Benchmark for InPS4 (I-4)

Lattice constant a
- calculated, optB86b-vdW: 5.64 Å
- calculated, revPBE+D3: 5.493 Å
- calculated, r2SCAN meta-GGA: 5.753 Å
- calculated, DFT-LDA: 5.515 Å
- calculated, HSEsol: 5.678 Å
- calculated, revPBE: 6.039 Å
- calculated, LAK: 5.763 Å
- calculated, optB88-vdW: 5.671 Å
- calculated, PBE0: 5.77 Å
- calculated, r2SCAN+D4: 5.67 Å
- calculated, vdW-DF2: 5.827 Å
- calculated, DFT (PBE): 5.849 Å
- calculated, HSE06 hybrid DFT: 5.789 Å
- calculated, AM05: 5.803 Å
- measured: 5.59 Å (tetragonal)
- measured: 5.623 Å (tetragonal)

C33
- calculated, DFT-LDA: 39.65 GPa
- calculated, DFT (PBE): 28.26 GPa
- calculated, PET-OMAD-S (machine-learned potential): 30.02 GPa
- calculated, PET-OMat-S+D3(BJ) (machine-learned potential): 34.94 GPa
- calculated, PET-OMAD-S+D3(BJ) (machine-learned potential): 40.89 GPa
- calculated, DFT (PBEsol): 32.84 GPa
- calculated, r2SCAN meta-GGA: 35.1 GPa
- measured: 40.7 GPa (Brillouin scattering)

C66
- calculated, r2SCAN meta-GGA: 12.3 GPa
- measured: 13.92 GPa (Brillouin scattering)

Volume
- calculated, r2SCAN meta-GGA: 24.96 Å³/atom
- calculated, vdW-DF2: 26.87 Å³/atom
- calculated, PBE+D3: 23.7 Å³/atom
- calculated, r2SCANh: 24.88 Å³/atom
- calculated, HSEsol: 23.96 Å³/atom
- calculated, TM: 23.63 Å³/atom
- calculated, PBE0: 25.29 Å³/atom
- calculated, revPBE+D3: 22.89 Å³/atom
- calculated, HSE06+D3: 23.09 Å³/atom
- calculated, BLYP: 28.8 Å³/atom
- calculated, HSE06 hybrid DFT: 25.42 Å³/atom
- calculated, revTPSS: 24.87 Å³/atom
- calculated, DFT (PBE): 26.07 Å³/atom
- calculated, DFT-LDA: 22.58 Å³/atom
- measured: 23.87 Å³/atom (diffraction)

Band gap
- calculated, r2SCANh, on the r2SCAN structure: 3.50 eV
- calculated, HSE06 with spin-orbit coupling, on the r2SCAN structure: 3.50 eV
- calculated, BLYP: 2.11 eV
- calculated, WC: 2.24 eV
- calculated, LC-ωPBE, on the r2SCAN structure: 8.63 eV
- calculated, DFT (PBE): 2.34 eV
- calculated, rev-vdW-DF2: 2.17 eV
- calculated, HSEsol: 3.50 eV
- calculated, DFT-LDA: 2.14 eV
- calculated, PBE0: 4.29 eV
- calculated, PBE0@PBE: 4.11 eV
- calculated, r2SCAN meta-GGA: 2.87 eV
- calculated, DD-r2SCANH with spin-orbit coupling, on the r2SCAN structure: 4.12 eV
- calculated, DFT (PBEsol): 2.25 eV
- measured: 3.44 eV

C11
- calculated, PET-OMat-S+D3(BJ) (machine-learned potential): 36.34 GPa
- calculated, DFT (PBEsol): 36.64 GPa
- calculated, r2SCAN meta-GGA: 38 GPa
- calculated, PET-OMAD-S (machine-learned potential): 32.74 GPa
- calculated, DFT-LDA: 44.25 GPa
- calculated, DFT (PBE): 29.71 GPa
- calculated, PET-OMAD-S+D3(BJ) (machine-learned potential): 55.17 GPa
- measured: 43.8 GPa (Brillouin scattering)
- measured: 43.68 GPa (Brillouin scattering)

C44
- calculated, DFT (PBE): 15.28 GPa
- calculated, PET-OMAD-S+D3(BJ) (machine-learned potential): 24.81 GPa
- calculated, PET-OMAD-S (machine-learned potential): 17.79 GPa
- calculated, r2SCAN meta-GGA: 20.3 GPa
- calculated, PET-OMat-S+D3(BJ) (machine-learned potential): 21.78 GPa
- calculated, DFT (PBEsol): 18.86 GPa
- calculated, DFT-LDA: 22.33 GPa
- measured: 22.8 GPa (Brillouin scattering)

C13
- calculated, r2SCAN meta-GGA: 20.6 GPa
- calculated, PET-OMAD-S+D3(BJ) (machine-learned potential): 22.78 GPa
- calculated, PET-OMAD-S (machine-learned potential): 18.44 GPa
- calculated, DFT (PBEsol): 19.35 GPa
- calculated, DFT-LDA: 25.69 GPa
- calculated, PET-OMat-S+D3(BJ) (machine-learned potential): 23.05 GPa
- calculated, DFT (PBE): 14.63 GPa
- measured: 26.6 GPa (Brillouin scattering)
- measured: 23.8 GPa (Brillouin scattering)